Simulation summary

- TiSi (Cmmm), +2% uniaxial strain along [010]: PBE (remark: without LO-TO splitting) top zone-centre optical mode 351 cm⁻¹
- ordered Mg0.5Cd0.5S0.5Se0.5 (P3m1), using the MgZnSSe cell parameters: vdW-DF-cx (remark: without LO-TO splitting) top zone-centre optical mode 389 cm⁻¹
- InSbSTe2, two-dimensional crystal: PBE (remark: doubtful) ionization energy 5.3 eV
- PbFe2SnO6 (R3), [1-100]–[11-20] shear strain: +4.5%: PBE computed band gap Eg 0.4 eV
- Be3VO4 (Pm-3m): PBEsol ΔHf -1.9 eV/atom
- L12 Ni3Fe: optB88-vdW V/N 11 Å^3/atom; vs experiment: volume 11.14 Å³/atom (diffraction)
- AgCdSb (F-43m): PBEsol frequency of the lowest Γ-point optical mode (negative values denote imaginary frequencies) 92.15 cm⁻¹
- NiAl3O6 (Pc): PBE+U magnetic moment per atom 0.1 Bohr magnetons per atom
- ordered AlP0.5As0.5 (Cm): PBE (remark: doubtful: it includes the strain energy of another functional's geometry) energy difference ΔE with respect to the Cc phase 0.55 meV per atom
- PbCdTe2 (Cm): rev-vdW-DF2 mass per unit volume 7.418 g/cm3, average nearest-neighbor distance 2.985 Å, lattice constant a 12.97 Å, lattice parameter b 4.363 Å, unit-cell edge length c 4.549 Å, conventional-cell β 90.07 deg
- titanium orthosilicate (Cmmm), (001) in-plane biaxial strain of +2%: PBE lattice constant a 6.421 Å, lattice parameter b 6.487 Å, unit-cell edge length c 2.776 Å, mass per unit volume 4.018 g/cm3, average nearest-neighbor distance 1.853 Å, shortest O nearest-neighbour distance 1.814 Å
- Ge3Hf3N8 (P-6), (0001) in-plane biaxial strain of -2%: HSE06 computed lowest direct band-gap energy E_dir 2.714 eV
- WMoSe4 (P-6m2), +1% biaxial strain in the (0001) plane: PBEsol computed lowest direct band-gap energy E_dir 1.178 eV; vs experiment: unstrained WMoSe4 (alloy, P63/mmc): smallest direct gap 1.56 eV (optical absorption at room temperature)
- LiCoF4 (P2_1/c), +1% strain applied along the [010] axis: PBE distance from F to its farthest first-shell neighbor 2.040 Å, mean ε_trans -0.322 %
- CoFePt2Ni4 (Pmmm), +1.6% biaxial strain in the (001) plane: LDA magnetic moment per atom 0.9 Bohr magnetons per atom
- ordered Cs0.5K0.5HF2 (I422), (001) in-plane biaxial strain of +2.4%: PET-OMat-S+D3(BJ) (machine-learned potential) E_strain 2.886 meV per atom, average of the two in-plane principal stresses (tension taken as positive) 1.146 GPa
- MgI2, sheet: MACE-MPA-0 (machine-learned potential) ΔHf -1.2 eV/atom
- BaPbO3 (Imma), +1% uniaxial strain along [100], other dimensions held: PBEsol (remark: doubtful: the gap is so narrow that the bands may be inverted) effective mass of electrons 0.60 m₀
- HfTaReZn (F-43m): PBEsol (remark: doubtful) density of states within about 0.2 eV of the Fermi energy 0.283 states/eV per atom
- ScGa3Al2N6 (Cm), -0.75% uniaxial strain along [100]: PET-OMAD-S (machine-learned potential) E_strain 0.440 meV per atom, uniaxial normal stress (compression negative) -1.631 GPa
- 2H-niobium disulphide (P6_3/mmc), pressure: 6 GPa: PBE+D3(BJ) V/N 17 Å^3/atom
- RbLuSbI (R3m), pressure: 4 GPa: r2SCAN effective mass of electrons 0.55 m₀
- AgIn (P3m1), uniaxially strained by +1.6% along [0001], zero transverse strain: LDA computed band gap Eg 0.0 eV
- Hf3Te4 (R-3m), (0001) in-plane biaxial strain of +0.75%: PBE+D3(BJ) (remark: doubtful) E_strain 0.812 meV per atom